Computed values

Measurements on Li2BeF4 (R-3) find a volume of 10.82 Å³/atom (diffraction). At the r2SCAN+rVV10, at 300 K with vibrations level, cubic Li<sub>2</sub>BeF<sub>4</sub> in Fd-3m shows an equilibrium volume at 300 K (r2SCAN + phonons) of 8.38 A^3/atom.